DFT results

CuSb2Sn6 in P-62m, No. 189, in the CuIn6Sb2 lattice | DFT (PBEsol) (remark: doubtful) | D(E) averaged from about 0.2 eV below to about 0.2 eV above E_F 0.443 states/eV per atom
Na2ThP2 in P-3m1 | DFT (PBEsol) | formation energy per atom -0.84 eV/atom
CHf3N2Nb in Imm2, No. 44, uniaxial [001] strain of +0.5% | r2SCAN meta-GGA | a 4.432 Å | cell parameter along the b axis 4.546 Å | c lattice constant 9.149 Å | density ρ 12.04 g/cm³ | average distance from each atom to its closest neighbor 2.204 Å | distance from carbon to the closest atom in its first coordination shell 2.221 Å
Na3Mn2BiO6 in C2/m, at 5 GPa | DFT (PBEsol) | magnetic moment 0.00 μB/atom
K2HgSnSe4 in I-42m | DFT-LDA (remark: doubtful) | CBM effective mass 0.34 mₑ
CoO6PtSr3 in R-3c, No. 167 | DFT (PBEsol) | calculated band gap 0.00 eV
C4H5Cl3O3 in P-1, No. 2, 6 GPa | PET-MAD-S 1.6+D3(BJ) (machine-learned potential) | cell volume per atom 9.8 Å^3/atom
Al2B3Ga2Sb7 in R3m, No. 160 | DFT (PBEsol) | cell volume per atom 24.0 Å^3/atom
Pb5Se6 in C2/m, No. 12 | HSE06 hybrid DFT | calculated band gap 0.00 eV
ordered AlP0.2As0.4Sb0.4 in I-4m2, No. 119 | r2SCAN meta-GGA | cell volume per atom 24.9 Å^3/atom
ordered Ga0.5Al1.5NP in P3m1, No. 156 | MACE-MPA-0 (machine-learned potential) | compression modulus 99 GPa
L12 PtNi3 in Pm-3m | TM | cell volume per atom 11.7 Å^3/atom
4H-S2Sn, uniaxial [11-20] strain of -2% | DFT-LDA | median photon energy hν for optical transitions 5.127 eV
InIrO6Sr2 in C2/m, No. 12 | DFT (PBEsol) | calculated band gap 0.00 eV
As2Li3Lu in P-3m1, No. 164 | r2SCAN+SOC | cell volume per atom 16.8 Å^3/atom
Cd5S5SeZn in Cm, No. 8 | PET-OMat-S+D3(BJ) (machine-learned potential) | cell volume per atom 24.7 Å^3/atom
Ca2O8Sn3 in C2/m, No. 12 | revTPSS | cell volume per atom 14.1 Å^3/atom
rock-salt NY in Fm-3m, No. 225 | QSGW | calculated minimum direct energy gap 1.849 eV; vs measured: smallest direct gap 1.45 eV (powder, optical absorption edge)
Be3PbS4 in P-43m, No. 215 | HSE06 hybrid DFT | calculated band gap 1.47 eV
O6RuSrTe in P312, No. 149, (0001) biaxial strain, ε = -0.75% | PBEsol+DMFT | largest long-lived d-shell local moment in the paramagnetic state 1.722 μ_B | maximum equal-time d-shell moment 2.073 μ_B
BaIn2O4 in I4/mmm, on the lattice of SrIn2O4 | r2SCAN+D3(BJ) | second-order elastic constant C13 127.1 GPa | second-order elastic constant C33 336.9 GPa | second-order elastic constant C44 27.62 GPa | Hill-averaged Poisson ratio 0.361
AsLiNP in I212121, No. 24 | r2SCAN meta-GGA | formation energy per atom -0.40 eV/atom
Ruddlesden-Popper O4Sr2Ti, (001) biaxial strain, ε = +0.5% | CHGNet 0.3.0 (machine-learned potential) | strain-induced change in total energy 0.444 meV/atom | mean in-plane stress σ_∥ (positive = tensile) 0.992 GPa
AuHSe in P-1, No. 2 | BEEF-vdW | formation energy per atom 0.11 eV/atom
Co5CuAl4 in P4/mmm | PET-OMat-S (machine-learned potential) (remark: without LO-TO splitting) | highest phonon wavenumber at q = 0 (without LO–TO splitting) 396 1/cm
Bi2GeIn4Te in I-42m, No. 121, in the In4GeSb2Te lattice | r2SCAN meta-GGA | second-order elastic constant C44 24.33 GPa | Hill-averaged Poisson ratio 0.331 | polycrystalline P-wave velocity 3.333 km/s | shear sound speed (polycrystalline) 1.676 km/s | Θ_D (elastic) 172.7 K
YMoN2 in R-3m | DFT (PBEsol) | calculated band gap 0.00 eV
ordered ZnSe0.25Te0.5S0.25 in Cm, No. 8, uniaxial [001] strain of +1.6% | r2SCAN meta-GGA | CBM effective mass 0.15 mₑ
Fe2Ni2Pt5Si in P4/mmm, No. 123 | DFT (PBEsol) | calculated band gap 0.00 eV
D019 SnV3 in P63/mmc, No. 194 | RPA@r2SCAN | formation energy per atom -0.11 eV/atom; vs measured: SnV3 (cubic, Pm-3n): formation enthalpy -66.9 kJ/mol (298 K)
ordered Ba0.5Sr0.5IrRh2In4 in P2/m, No. 10 | mBEEF | D(E) averaged from about 0.4 eV below to about 0.4 eV above E_F 0.511 states/eV per atom
CaIrLaZn in Amm2, No. 38, uniaxial [001] strain of -1.5% | PET-OMat-S (machine-learned potential) | strain-induced change in total energy 0.935 meV/atom | uniaxial stress (tension positive) -0.827 GPa